formula, space group, system, method, remark, result, experiment
antifluorite Mg2Sn, Fm-3m, -, PBEsol, -, ν_VRH 0.235; longitudinal sound speed in the polycrystalline material 4.747 km s⁻¹; isotropic aggregate VS 2.795 km s⁻¹; Debye temperature (elastic) 313.1 K, Debye temperature 240 K
ordered Sn₀.₅Si₀.₅C, No. 156, -, r²SCAN, -, hole effective mass mh* harmonically averaged over directions 0.504 m_0; G_Hill 124.9 GPa; VRH-averaged elastic modulus E 302.0 GPa; elastic stiffness c11 351.7 GPa; elastic stiffness c12 91.54 GPa, -
3R-CaSi2, R-3m, -, WC, -, mean density of states in a window of roughly ±0.2 eV centred on EF 0.247 states/eV per atom; ⟨vF⟩ 4.094 10⁵ m/s, -
Mg₂SiSe₆S, -, 2D sheet, PBE, -, calculated Eg^dir 1.387 eV, -
half-Heusler ZrNiSn, F-43m, "+2% biaxial strain in the (001) plane, other dimensions held", PET-MAD-S 1.6 (machine-learned potential), without LO-TO splitting, highest optical phonon frequency at Γ 207 1/cm, -
NaO₄I, No. 88, "ε_[110] = +1.2%, uniaxial", LDA, without LO-TO splitting, highest optical phonon frequency at Γ 824 1/cm, "unstrained NaO4I (I41/a): highest zone-centre phonon 847.3 cm⁻¹ (powder, 293 K, Raman)"
BiSbSe3, -, sheet, PBE, without LO-TO splitting, highest optical phonon frequency at Γ 194 1/cm, -
bcc molybdenum, -, -, rSCAN, -, cell volume per atom 15.6 Å³ per atom, volume 15.57 Å³/atom (diffraction)
In₃Se₂S, -, "2D sheet, strained +1.5% along both in-plane axes", r²SCAN, -, nearest-neighbor distance averaged over all atoms 2.615 Å; thickness d from the bottommost to the topmost atom 5.334 Å; shortest In–neighbor distance in the first coordination shell 2.553 Å; maximum first-shell bond length around indium 2.803 Å, -
rocksalt titanium(III) nitride, -, under 12 GPa pressure, revPBE, -, cell volume per atom 9.3 Å³ per atom, TiN (Fm-3m) at ambient pressure: volume 9.49 Å³/atom (diffraction)
PbGeO₂, No. 129, -, vdW-DF-cx, -, calculated VBM–CBM gap 1.45 eV, -
aluminium nitride, No. 187, -, vdW-DF-C09, -, elastic stiffness c33 66.65 GPa; elastic stiffness c44 44.46 GPa, -
ordered Si₀.₅Sn₀.₅, No. 225, -, r²SCAN, -, ΔEf 0.43 eV atom⁻¹, -
Sn₃S₄Se₂, No. 164, -, optB88-vdW, -, cell volume per atom 24.8 Å³ per atom, -
ordered Mg₀.₅Hg₀.₅Te₅, No. 12, under 1 GPa pressure, PBEsol, -, mean density of states in a window of roughly ±0.4 eV centred on EF 0.345 states/eV per atom, -
TaMo₂ReS₈, No. 10, under 1.5 GPa pressure, rev-vdW-DF2, -, mean density of states in a window of roughly ±0.4 eV centred on EF 0.519 states/eV per atom, -